Simulation summary

ordered MgZr0.5Ti0.5O3 [R3, no. 146], +2.4% biaxial strain in the (11-20) plane, other dimensions held by r2SCAN (remark: doubtful) -> CBM effective mass 4.17 m_e
Ca2MgO3 [P-3m1, no. 164] by r2SCAN (remark: without LO-TO splitting) -> highest Γ-point phonon frequency 573 cm-1
Cs2LiAgBr2Cl2 [Pmm2, no. 25] by vdW-DF3-opt1 (remark: doubtful: it includes the strain energy of another functional's geometry) -> heat of formation -1.7 eV per atom
TiGeO4 [I-4, no. 82] by PBEsol (remark: doubtful: two programs disagree under PBEsol) -> polycrystalline transverse sound velocity 1.953 km/s
Ti3MoCo4 [R-3m, no. 166] by PBEsol -> ρ_calc 7.721 g cm⁻³, average nearest-neighbor distance ⟨dNN⟩ 2.521 angstrom, unit-cell parameter a 4.169 angstrom, c lattice constant 20.38 angstrom, ⟨d⟩ from the Mo site to its 14 NNs 2.719 angstrom
Rb2GeBr4 [I4/mmm, no. 139] by PBEsol -> softest optical mode frequency at q = 0 (negative if unstable) 15.27 cm-1
C9H11NO3 [P1, no. 1] by rVV10 -> unit-cell parameter a 4.741 angstrom, b-axis length 6.474 angstrom, c lattice constant 7.335 angstrom, ρ_calc 1.398 g cm⁻³, average nearest-neighbor distance ⟨dNN⟩ 1.135 angstrom, minimum first-shell distance around N 1.029 angstrom; vs measured: a = 4.801, b = 6.552, c = 7.505 Å (single crystal, 173 K, single-crystal X-ray diffraction, on the paper's own axes)
LaLi3Al2 [P6/mmm], -0.5% uniaxial strain along [11-20] by HSE06 (remark: doubtful: the cells may differ in a second way, such as a distortion that only some of them made, so their differences needn't come from the stated change) -> density of states N(E) averaged over approximately EF ± 0.2 eV 0.572 states/eV per atom
LiAg2SbSe4 [P-42m] by PET-OMat-S (machine-learned potential) -> bulk modulus 10 GPa
Li2HgGeS2Se2 [Fmm2, no. 42], -1% biaxial strain in the (001) plane by G0W0+BSE -> refractive index at λ = 589 nm from the Bethe–Salpeter equation 2.617
Hf8Mo [I4/mmm, no. 139] by SevenNet-l3i5 (machine-learned potential) -> heat of formation 0.0 eV per atom
pre-perovskite PbTiO3 [I4/m], at 20 GPa by HSE06 -> calculated electronic band gap 2.5 eV